Co1 Ni1 Sn4 (space group R-3m) by HSE12s => volume 19.3 Å3/atom
Mg2In (space group P-62m) by r2SCAN meta-GGA => volume 22.7 Å3/atom
As4 Sn3 (space group P-43m) by r2SCAN meta-GGA => volume 28.1 Å3/atom
Bi1 K1 Se2 (space group R3m), at 3 GPa by MACE-MPA-0+D3(BJ) (machine-learned potential) => volume 28.2 Å3/atom; vs measured: Bi1 K1 Se2 (R-3m) at ambient pressure: volume 30.22 Å³/atom (298 K, diffraction)
Ge1 In1 S3 (space group P-31m) by r²SCAN+D3(BJ) => volume 22.8 Å3/atom
Al1 Cu1 Ir2 (space group Fm-3m) by HISS => volume 13.0 Å3/atom
M'-LuTaO4 (space group P2/c), -2.4% biaxial strain in the (100) plane by PET-OMat-S (machine-learned potential) => volume 12.2 Å3/atom; vs measured: unstrained LuTaO4 (P2/c): volume 11.92 Å³/atom (diffraction)
Sc8Se7S5 (space group C2) by PET-MAD-S 1.6 (machine-learned potential) => volume 23.0 Å3/atom
Be1 Te2 Zn1 (space group Pmn2_1), +1.2% uniaxial strain along [001] by vdW-DF2 => volume 28.0 Å3/atom
Ba1 Ga2 Ir1 Rh1 (space group I-4m2) by SG4 => volume 19.7 Å3/atom
Cu1 Hf1 In1 Rh1 (space group F-43m) by SG4 => volume 16.2 Å3/atom
Au9 Ni2 Pt1 (space group C2/m) by HSE06 hybrid DFT (remark: doubtful) => volume 16.6 Å3/atom
B1 Ba1 Cu1 Se3 (space group C2/m), at 6 GPa by HSE06 hybrid DFT => volume 21.6 Å3/atom
As2 Be1 Na4 (space group R-3m) by r2SCAN meta-GGA => volume 25.0 Å3/atom
Al1 As4 B3 (space group R3m) by HSE06 hybrid DFT => volume 15.7 Å3/atom
ordered Sn0.25Si0.25Ge0.5 (space group Pmm2), at 3 GPa by DFT-LDA => volume 23.2 Å3/atom